First-principles data

r2SCAN predicts that the Rh2Ag (01-11) surface (space group P-3m1, trigonal) has a surface energy per unit area of 1.6 J/m².

r2SCAN gives Zr3WN6 (space group Iba2) a mass density of 7.09 g cm⁻³ and a cohesive energy (E_coh) of 6.77 eV/atom.

r2SCAN predicts that the NiCuAl (010) surface (space group Cmcm, orthorhombic) (no spin) has a surface energy per unit area of 1.9 J/m².

MPB, on r2SCAN with the gap of HSE06 gives NaBaY(BO3)2 (space group R-3, rhombohedral) a min. wavelength for anomalous dispersion (negative β2) in a waveguide of 626 nm.

r2SCAN+U gives V2SiO4 (space group Fd-3m, cubic) a G of 109 GPa and an elastic modulus (E) of 277 GPa.

r2SCAN+rVV10 predicts that Hf3Si2 (space group P4/mbm, tetragonal) has a bulk modulus B of 152 GPa.

PBEsol, with HSE06's band energies predicts that geikielite (MgTiO3) (space group R-3) has a weighted hole mobility μ(m*_DOS/me)^(3/2) of 120 cm² V⁻¹ s⁻¹ and an ab-plane hole mobility μh for tetragonal, trigonal or hexagonal symmetry of 3 cm² V⁻¹ s⁻¹.

r2SCAN+rVV10 gives CsYP4O12 (space group C2/c, monoclinic) a formation energy from the elements of -2.7 eV/atom.

r2SCAN gives Ta9VO25 (space group I-4, tetragonal) a mean atomic volume of 14 Å³/atom.

PBEsol, with HSE06's band energies predicts that NaTbSe2 (space group R-3m, rhombohedral) has a μ(m*_DOS/m0)^(3/2) for electrons of 58 cm² V⁻¹ s⁻¹ and an electron mobility μe in the [001] direction of 34 cm² V⁻¹ s⁻¹.

a Pourbaix diagram (r2SCAN, with tabulated energies of ions and oxides) predicts that Ca3LaTe4 (space group Pm-3m, cubic) (pH: 7) has an aqueous decomposition free energy ΔG_pbx at 1.23 V and pH 7 of 4.10 eV/atom, an atomic fraction lost to dissolution or gas evolution at pH 7 and 1.23 V (excluding O and H) of 81 % and a volume ratio of oxygen-containing solid products to the parent phase at pH 7 and 1.23 V of 0.3.

phonons alone in r2SCAN, at 300 K gives Sr5Al5Si (space group P-6m2) a r2SCAN electron mean free path at room temperature, including any spin-orbit correction of 5.7 nm and an intrinsic (phonon-limited) resistivity ρe-ph at room temperature (r²SCAN plus SOC correction, if any) of 67.72 μΩ-cm.

DD-RSH-CAM with spin-orbit coupling predicts that AgGaTe2 (space group I-42d) has a calculated bandgap energy of 1.3 eV. When it is measured, the band gap is 1.32 eV (chalcopyrite, 298 K, direct).

r2SCAN predicts that PrZnGa3 (space group I4mm, tetragonal) (remark: 4f levels left out) has a calculated bandgap energy of 0.0 eV.

Boltzmann equation in r2SCAN, with Ti's mass set to 148.6 predicts that HfTiO4 (space group P2_12_12, orthorhombic) (temperature: 300, mass of: Ti, mass: 148.6) has an orientation-averaged phonon thermal conductivity at room temperature from the Boltzmann transport equation using r²SCAN and a modified mass for one element of 4.81 W m⁻¹ K⁻¹, a lattice thermal conductivity along the most conductive direction at room temperature (BTE, r2SCAN, atomic mass of one element changed) of 5.56 W m⁻¹ K⁻¹, a lattice thermal conductivity along the least conductive direction at room temperature (BTE, r2SCAN, one element's atomic mass modified) of 3.64 W m⁻¹ K⁻¹, a κL,max/κL,min at room temperature (r²SCAN, BTE, mass of one element modified) of 1.53, an isotopically pure average lattice thermal conductivity at room temperature (r2SCAN, BTE, one element's mass changed) of 4.83 W m⁻¹ K⁻¹ and an average frequency-normalised phonon broadening at room temperature from Boltzmann transport in r2SCAN with a modified mass for one element of 2.89 %.

r2SCAN+rVV10 gives K5Te3 (space group I4/m) a calculated bandgap energy of 0.4 eV.

r2SCAN gives BaCa5O6 (space group C2/m) a lattice thermal conductivity along the a axis at room temperature from the Boltzmann transport equation with r2SCAN of 3.07 W m⁻¹ K⁻¹, a b-axis lattice thermal conductivity at room temperature from the Boltzmann transport equation with r2SCAN of 2.35 W m⁻¹ K⁻¹, a lattice contribution to the c-axis thermal conductivity at room temperature from Boltzmann transport theory at the r2SCAN level of 3.33 W m⁻¹ K⁻¹, a phonon mean free path at 50% cumulative lattice thermal conductivity at room temperature (BTE, r2SCAN) of 20.5 nm, a mean κ_lat at room temperature with no phonon–isotope scattering (r2SCAN phonon BTE) of 2.91 W m⁻¹ K⁻¹ and a four-phonon scattering fraction for heat-carrying modes at room temperature from the Boltzmann transport equation with r2SCAN of 9.4 %.

r2SCAN+U gives Mg2NiTa2O8 (space group C2/c, monoclinic) a r2SCAN+U BTE phonon MFP at 50% thermal conductivity accumulation at room temperature of 39.7 nm and a four-phonon scattering fraction for heat-carrying modes at room temperature from the Boltzmann transport equation with r2SCAN+U of 5.0 %.

r2SCAN gives CsPt2P2 (space group I4/mmm, tetragonal) a magnetic moment of 0.0 μB/atom.

r2SCAN predicts that B-phase VO2 has a formation energy from the elements of -2.6 eV/atom. As measured, VO2 (P21/c) has a formation enthalpy of -172 kcal/mol (298 K).

r2SCAN predicts that La2W2O9 (space group P-1) has a mass density of 7.47 g cm⁻³, an E_hull (compound itself excluded from the hull) of -24 meV per atom and a cohesive energy (E_coh) of 6.83 eV/atom.

r2SCAN+rVV10 gives LiMoS2 (space group P-1, triclinic) a formation energy from the elements of -1.2 eV/atom.

the Bethe-Salpeter equation for an X-ray absorption spectrum (on r2SCAN's bands) predicts that LiTaF6 (space group R-3, rhombohedral) has a BSE absorption cross-section at the first F K-edge peak of 1.64 Mb.

r2SCAN+rVV10 predicts that Zr2CAs (space group P6_3/mmc, hexagonal) has a formation energy from the elements of -1.2 eV/atom.

AMSET (on r2SCAN's bands) predicts that SrGa2S4 (space group Cccm, orthorhombic) has an electron drift mobility in the photodiode of 39.9 cm² V⁻¹ s⁻¹ and a hole mobility in the photodiode of 11.3 cm² V⁻¹ s⁻¹.

AMSET without the carriers' screening of phonons (r2SCAN's bands fitted to HSE06's, with spin-orbit coupling) predicts that ilmenite-type TiSnO3 (space group R-3, rhombohedral) has a μp at 600 K from AMSET of 26 cm² V⁻¹ s⁻¹, a (S²σ)_max for hole doping (AMSET, T = 600 K) of 2.5 μW/(cm K²), a p-type Seebeck coefficient S (10¹⁹ cm⁻³, 600 K, AMSET) of 237 μV K⁻¹, a ZT_max (p-type, T = 600 K, κph assumed) of 0.13, a hole mobility μh at 600 K along the second-highest-mobility axis (AMSET) of 30 cm² V⁻¹ s⁻¹ and a 1/τ_POP (holes, pure crystal, 600 K) of 141.7 per ps.

HSE06 gives Mg2NbN3 (space group C2/c, monoclinic) a HSE06 BTE lattice thermal conductivity κL in the best-conducting direction at room temperature of 31.90 W m⁻¹ K⁻¹ and a bulk-normalised phonon thermal conductivity κph/κph,bulk at grain size d = 50 nm and T = 300 K (HSE06) of 39.6 %.

r2SCAN gives V2MoRe (space group Fm-3m) a mean atomic volume of 14 Å³/atom.

PET-MAD gives La2Al2Si3 (space group C2/m, monoclinic) (temperature: 1200) a difference between the highest and lowest coefficients of linear thermal expansion along the lattice axes over 300–1200 K, from molecular dynamics with a universal machine-learning interatomic potential of 3.3 10⁻⁶/K.

r2SCAN+U gives MgNiO2 (space group P4/mmm, tetragonal) a r2SCAN+U BTE phonon MFP at 50% thermal conductivity accumulation at room temperature of 193.4 nm and a four-phonon scattering fraction for heat-carrying modes at room temperature from the Boltzmann transport equation with r2SCAN+U of 7.1 %.

r2SCAN+U predicts that LiNbO3-type ZnTiO3 has a G of 82 GPa and an elastic modulus (E) of 217 GPa.

r2SCAN gives SrMn3Al9 (space group C2/m) a bulk modulus B of 78 GPa.